According to r2SCAN+rVV10, CsKMg2Cl6 (No. 187) has a cell volume per atom of 26.2 Å³/atom.

At the GGA-PBEsol level, ZrCuSn2 (No. 129) shows a cell volume per atom of 19.5 Å³/atom.

At the r2SCAN meta-GGA level, InSnO3F (No. 84) shows a cell volume per atom of 12.8 Å³/atom.

According to r2SCAN meta-GGA, Mg2Ni2Sn (No. 127) has a cell volume per atom of 16.6 Å³/atom.

According to r2SCAN+D4, PtTe (No. 166) has a cell volume per atom of 23.9 Å³/atom. Experiment gives it a volume of 22.65 Å³/atom (diffraction).

According to r2SCAN meta-GGA, Na2TiTeO6 (P-31c) has a cell volume per atom of 12.5 Å³/atom.

According to vdW-DF-cx, Cd3O(OH)4 (R-3m) has a cell volume per atom of 10.3 Å³/atom.

At the optB86b-vdW level, Sn7MoF32 (No. 123) shows a cell volume per atom of 13.4 Å³/atom.

According to r2SCAN meta-GGA, CoAcO3 (No. 221) (no spin) has a cell volume per atom of 11.5 Å³/atom.

According to GGA-PBE, Lu4ON3 (No. 221) has a cell volume per atom of 13.3 Å³/atom.

At the r2SCAN meta-GGA level, hexagonal epsilon-niobium(III) nitride shows a cell volume per atom of 10.8 Å³/atom. Experiment gives NbN (Fm-3m) a volume of 10.47 Å³/atom (diffraction).

According to r2SCAN meta-GGA, Ti2Ge2SbS (No. 129) has a cell volume per atom of 17.3 Å³/atom.

According to r2SCAN meta-GGA, lanthanum oxyselenide (La2O2Se) (No. 164) has a cell volume per atom of 20.8 Å³/atom. As measured, it has a volume of 20.44 Å³/atom (diffraction).

At the r2SCAN+rVV10 level, BaSrPtSb (No. 216) shows a cell volume per atom of 30.3 Å³/atom.

At the r2SCAN meta-GGA level, Mg2B2O5 (P-1) shows a cell volume per atom of 9.5 Å³/atom. In experiments on it, the volume is 9.57 Å³/atom (diffraction).

According to r2SCAN meta-GGA, La3Ru2Cu2Zn4 (No. 71) has a cell volume per atom of 19.5 Å³/atom.